{"formula": "ScRh2Al", "sg": "Fm-3m", "xc": "the RPA on formation and cohesion (on PBE's orbitals)", "formation energy E_f at the RPA level [eV atom⁻¹]": -1.11, "RPA cohesive energy [eV atom⁻¹]": 5.56}
{"formula": "Sr2Pt", "sg": "Fm-3m", "xc": "the RPA on formation and cohesion (on PBEsol's orbitals)", "formation energy E_f at the RPA level [eV atom⁻¹]": -0.64}
{"formula": "Y-Pt-Cd compound YPtCd2", "sg": "Cmcm", "xc": "the RPA on formation and cohesion (on PBEsol's orbitals)", "formation energy E_f at the RPA level [eV atom⁻¹]": -0.68}
{"formula": "ZrIrSb", "sg": "F-43m", "xc": "the RPA on formation and cohesion (on PBEsol's orbitals)", "remark": "from hcp Zr", "formation energy E_f at the RPA level [eV atom⁻¹]": -1.04}
{"formula": "Sc2Pt3Zn", "sg": "P4/mmm", "xc": "the RPA on formation and cohesion (on PBEsol's orbitals)", "formation energy E_f at the RPA level [eV atom⁻¹]": -1.08}
{"formula": "ScCoC2 (scandium cobalt carbide)", "sg": "P4/nmm", "xc": "the RPA on formation and cohesion (on PBEsol's orbitals)", "remark": "from ferromagnetic hcp Co", "formation energy E_f at the RPA level [eV atom⁻¹]": -0.35}
{"formula": "YRh2Si2", "sg": "I4/mmm", "xc": "the RPA on formation and cohesion (on PBEsol's orbitals)", "formation energy E_f at the RPA level [eV atom⁻¹]": -1.11, "RPA cohesive energy [eV atom⁻¹]": 5.82}
{"formula": "CrB-type ZrAl", "sg": "Cmcm", "measured": "formation enthalpy -85 kJ/mol", "xc": "the RPA on formation and cohesion (on PBEsol's orbitals)", "remark": "from hcp Zr", "formation energy E_f at the RPA level [eV atom⁻¹]": -0.50}
{"formula": "Pd-Tl compound PdTl2", "sg": "I4/mcm", "xc": "the RPA on formation and cohesion (on PBEsol's orbitals)", "formation energy E_f at the RPA level [eV atom⁻¹]": -0.17, "RPA cohesive energy [eV atom⁻¹]": 2.78}
{"formula": "CsCl-type LaZn", "measured": "formation enthalpy -60 kJ/mol (give or take 0.053, at 298 K, by solution calorimetry in tin)", "xc": "the RPA on formation and cohesion (on PBEsol's orbitals)", "formation energy E_f at the RPA level [eV atom⁻¹]": -0.30}
{"formula": "Li5In", "sg": "C2/m", "xc": "the RPA on formation and cohesion (on PBEsol's orbitals)", "remark": "from fcc In", "formation energy E_f at the RPA level [eV atom⁻¹]": -0.19}
{"formula": "Zr-In compound Zr2In", "sg": "P6_3/mmc", "xc": "the RPA on formation and cohesion (on PBEsol's orbitals)", "remark": "from hcp Zr and fcc In", "formation energy E_f at the RPA level [eV atom⁻¹]": -0.32}
{"formula": "LiBaSb (lithium barium antimonide)", "sg": "P6_3/mmc", "xc": "the RPA on formation and cohesion (on PBEsol's orbitals)", "formation energy E_f at the RPA level [eV atom⁻¹]": -1.11, "RPA cohesive energy [eV atom⁻¹]": 3.09}
{"formula": "YNiSi (yttrium nickel silicide)", "sg": "Pnma", "xc": "the RPA on formation and cohesion (on PBEsol's orbitals)", "formation energy E_f at the RPA level [eV atom⁻¹]": -0.83}
{"formula": "SrZrN2 (strontium zirconium nitride)", "sg": "R-3m", "xc": "the RPA on formation and cohesion (on PBEsol's orbitals)", "remark": "from hcp Zr", "formation energy E_f at the RPA level [eV atom⁻¹]": -1.44}
{"formula": "Rh-Be compound RhBe2", "sg": "Cmcm", "xc": "the RPA on formation and cohesion (on PBEsol's orbitals)", "formation energy E_f at the RPA level [eV atom⁻¹]": -0.58, "RPA cohesive energy [eV atom⁻¹]": 4.51}
{"formula": "LiCaYF6 (lithium calcium yttrium fluoride)", "sg": "P-3", "xc": "the RPA on formation and cohesion (on PBEsol's orbitals)", "formation energy E_f at the RPA level [eV atom⁻¹]": -3.98, "RPA cohesive energy [eV atom⁻¹]": 5.16}
{"formula": "rock salt LaSe", "measured": "formation enthalpy -398.5 kJ/mol (298.15 K, derived from measured atomisation enthalpy, Knudsen effusion mass spectrometry)", "xc": "the RPA on formation and cohesion (on PBE's orbitals)", "formation energy E_f at the RPA level [eV atom⁻¹]": -2.09}
{"formula": "Heusler Ni2NbAl", "xc": "the RPA on formation and cohesion (on PBEsol's orbitals)", "formation energy E_f at the RPA level [eV atom⁻¹]": -0.42}
{"formula": "SnTe2S6", "sg": "R-3", "xc": "the RPA on formation and cohesion (on PBEsol's orbitals)", "remark": "from white Sn", "formation energy E_f at the RPA level [eV atom⁻¹]": -0.12}
{"formula": "SrCuAs (strontium copper arsenide)", "sg": "P6_3/mmc", "xc": "the RPA on formation and cohesion (on PBEsol's orbitals)", "remark": "from grey As", "formation energy E_f at the RPA level [eV atom⁻¹]": -0.92}
{"formula": "LiAlO2", "sg": "P41212", "measured": "formation enthalpy -1188.7 kJ/mol (γ, 298.15 K, solution calorimetry)", "xc": "the RPA on formation and cohesion (on PBEsol's orbitals)", "formation energy E_f at the RPA level [eV atom⁻¹]": -2.98, "RPA cohesive energy [eV atom⁻¹]": 5.35}
{"formula": "LaPdGe (lanthanum palladium germanide)", "sg": "I4_1md", "xc": "the RPA on formation and cohesion (on PBEsol's orbitals)", "formation energy E_f at the RPA level [eV atom⁻¹]": -0.93}
{"formula": "Ti2NbBi", "sg": "P4/mmm", "xc": "the RPA on formation and cohesion (on PBEsol's orbitals)", "remark": "from hcp Ti", "formation energy E_f at the RPA level [eV atom⁻¹]": -0.21}